Calculated properties

At the r²SCAN+rVV10 level, AgTaF8 [Cmcm] shows a volume of 13.3 Å³/atom.

At the DFT (r2SCAN) level, triclinic MgNbO₃ [No. 2] (spin-restricted) shows a density of 4.94 g/cm^3 and an atomisation energy per atom of 6.17 eV/atom.

At the r²SCAN+rVV10 level, monoclinic CsSc₁₂Si₂Te₁₂ [No. 10] shows a volume of 26.6 Å³/atom.

At the hybrid DFT (HSE06) level, 4H-SiC [P63mc] shows a volume of 10.3 Å³/atom. Measurements on SiC (24-layer polytype, R3m) find a volume of 10.37 Å³/atom (diffraction).